Computed values

Q: What does RPBE give for tetragonal BaIn2 (P4/nmm, tetragonal)?
A: The formation energy from the elements is -0.50 eV atom⁻¹.

Q: What does optB88-vdW give for tetragonal SrVSb2 (I4/mmm, tetragonal) (lattice fixed to that of SrVBi2) (remark: doubtful)?
A: The spin polarisation of the electronic states near the Fermi level is 34.76 %.

Task: estimate the MACE-MPA-0 (machine-learned potential) result for MgY2GeO6 (P4/mmm).
Answer: V/N 11.1 Å³ per atom

Q: What does r2SCAN+D3(BJ) give for trigonal In4Se3S (P3m1, trigonal) (remark: without LO-TO splitting)?
A: The highest phonon wavenumber at q = 0 (without LO–TO splitting) is 267 1/cm.

Q: What does DFT (LDA) give for tetragonal KHF2?
A: The theoretical lowest direct bandgap is 6.892 eV.

Q: What does DFT (LDA) give for B2 AuLi?
A: The formation energy from the elements is -0.54 eV atom⁻¹.

Q: What does vdW-DF-C09 give for orthorhombic CuBiO2 (Immm, orthorhombic) (biaxial ε∥ = -0.75%, (010) plane)?
A: The theoretical E_gap is 0.45 eV.

Q: What does DFT (PBE) give for CoNi6Cu (P4/mmm) (+1.6% uniaxial strain along [001])?
A: The total magnetic moment per atom is 0.65 μ_B/atom.

Q: What does r2SCAN+D3(BJ) give for an ultrathin sheet of WSeTe (biaxial strain ε∥ = -1%)?
A: The direction-averaged hole mass mh (harmonic mean) is 0.530 m₀, the energy difference ΔE with respect to the unstrained lattice is 2.838 meV atom⁻¹ and the avg. in-plane σ2D (tension > 0) is -1.380 N/m.

Task: estimate the RPBE result for YSc2Ga2N5 (R3m).
Answer: me* 0.43 m₀

Q: What does PET-OMat-S (machine-learned potential) give for rhombohedral Co3InPbS2 (R-3m, rhombohedral) (biaxial ε∥ = -3%, (0001) plane)?
A: The energy difference ΔE with respect to the unstrained lattice is 17.64 meV atom⁻¹ and the ⟨σ∥⟩ (tension positive) is -6.275 GPa.

Q: What does DFT (PBE) give for rhombohedral MgNiO2 (R-3m, rhombohedral) (remark: without LO-TO splitting)?
A: The highest phonon wavenumber at q = 0 (without LO–TO splitting) is 522 1/cm.

Q: What does r2SCAN+D3(BJ) give for NbWS4 (Cm) (+1% biaxial strain in the (100) plane)?
A: The density of electronic states g(E) within roughly 0.2 eV on either side of the Fermi level is 0.381 states/eV per atom, the energy difference ΔE with respect to the unstrained lattice is 3.093 meV atom⁻¹ and the ⟨σ∥⟩ (tension positive) is 2.759 GPa.

Q: What does DFT (PBE) give for PSe2F (Amm2)?
A: The V/N is 28.2 Å³ per atom.

Task: estimate the DFT (PBE) result for ScInAl2N4 (P4/mmm).
Answer: theoretical E_gap 0.39 eV

Experiment gives CaZn2Sb2 (P-3m1) a = 4.434, c = 7.449 Å (trigonal CaAl2Si2 type, 173 K, single crystal x-ray diffraction).
Q: What does DFT (r2SCAN) give for trigonal CaZn2Sb2 (P-3m1, trigonal)?
A: The unit-cell edge length a is 4.444 Å, the unit cell dimension c is 7.469 Å, the mass density is 5.386 g/cm3, the mean nearest-neighbour (NN) spacing is 2.794 Å, the shortest Sb–neighbor distance in the first coordination shell is 2.689 Å and the distance from Sb to its farthest first-shell neighbor is 2.794 Å.

Task: estimate the DFT (PBEsol) result for tetragonal HfTiO4 (I-4m2, tetragonal) (uniaxial strain ∥ [001]: +1%) (remark: without LO-TO splitting).
Answer: highest phonon wavenumber at q = 0 (without LO–TO splitting) 686 1/cm

Q: What does PBE+D3(BJ) give for monoclinic BaNCSCl (P21/m, monoclinic) (uniaxial strain ∥ [010]: +1.5%)?
A: The theoretical E_gap is 4.11 eV.

Q: What does PET-MAD-S 1.6+D3(BJ) (machine-learned potential) give for rhombohedral TlGa3AlN5 (R3m, rhombohedral)?
A: The formation energy from the elements is -0.52 eV atom⁻¹.

Task: estimate the MACE-MPA-0 (machine-learned potential) result for rhombohedral GaAlO3 (R3m, rhombohedral).
Answer: lowest ω_opt(Γ) (< 0 if imaginary) 165.1 1/cm

Task: estimate the PBE+D3(BJ) result for trigonal VSnS2Se2 (P3m1, trigonal) (+2.25% biaxial strain parallel to (0001), zero out-of-plane strain).
Answer: density of electronic states g(E) within roughly 0.2 eV on either side of the Fermi level 0.319 states/eV per atom, spin polarisation of the electronic states near the Fermi level 82.22 %, maximum site-projected spin moment 1.183 μB, energy difference ΔE with respect to the unstrained lattice 9.614 meV atom⁻¹ and ⟨σ∥⟩ (tension positive) 3.172 GPa

Q: What does DFT (LDA) give for ZrTiTe4 (P-3m1)?
A: The V/N is 26.1 Å³ per atom.

Experiment gives unstrained ZnO (zinc blende, F-43m) a = 4.463 Å. Experiment gives unstrained ZnO (zincite, P63mc) a density of 5.68 g/cm³ (from specific gravity).
Q: What does DFT (PBE) give for B3 ZnO (biaxial ε∥ = -1%, (111) plane)?
A: The unit-cell edge length a is 4.594 Å, the mass density is 5.575 g/cm3, the mean nearest-neighbour (NN) spacing is 1.989 Å, the shortest O–neighbor distance in the first coordination shell is 1.989 Å, the distance from O to its farthest first-shell neighbor is 1.992 Å and the out-of-plane strain ε⊥ for the (111) orientation is 0.805 %.

Q: What does PBE+D3(BJ) give for monoclinic Ge5SiN8 (Pm, monoclinic) (biaxial ε∥ = +1%, (100) plane)?
A: The theoretical E_gap is 2.48 eV.

Q: What does DFT (PBEsol) give for orthorhombic YSc2N3 (Immm, orthorhombic)?
A: The unit-cell edge length a is 3.250 Å, the unit-cell edge length b is 4.629 Å, the unit cell dimension c is 9.775 Å, the mass density is 4.987 g/cm3 and the mean nearest-neighbour (NN) spacing is 2.257 Å.

Task: estimate the revPBE result for cubic NbNiSi (F-43m, cubic).
Answer: V/N 15.3 Å³ per atom

Task: estimate the DFT (PBEsol) result for trigonal InAlSb2 (P3m1, trigonal) (biaxial ε∥ = -1.5%, (0001) plane).
Answer: direction-averaged hole mass mh (harmonic mean) 0.094 m₀, energy difference ΔE with respect to the unstrained lattice 5.245 meV atom⁻¹ and ⟨σ∥⟩ (tension positive) -1.621 GPa

Experimentally, unstrained CsSnIBr2 (alloy, Pm-3m) has a band gap of 1.65 eV (optical absorption onset).
Q: What does B3LYP give for tetragonal CsSnIBr2 (P4/mmm, tetragonal) (uniaxial strain ∥ [110]: -1%)?
A: The theoretical lowest direct bandgap is 1.480 eV.

Q: What does DFT (PBEsol) give for orthorhombic NaAgH2O2 (P21212, orthorhombic) (uniaxial strain ∥ [100]: +3%)?
A: The V/N is 10.8 Å³ per atom.

Q: What does DFT (PBEsol) give for cubic Sc3BPb (Pm-3m, cubic)?
A: The bulk elastic modulus is 85 GPa.

Q: What does revPBE+D3(BJ) give for CuBiSe2 (R-3m)?
A: The density of electronic states g(E) within roughly 0.2 eV on either side of the Fermi level is 0.160 states/eV per atom and the ⟨vF⟩ is 5.060 10⁵ m/s.

In the lab, Al2O3 (R-3c) shows a volume of 8.47 Å³/atom (diffraction).
Task: estimate the DFT (PBE) result for rhombohedral Al2O3 (R-3, rhombohedral).
Answer: V/N 9.2 Å³ per atom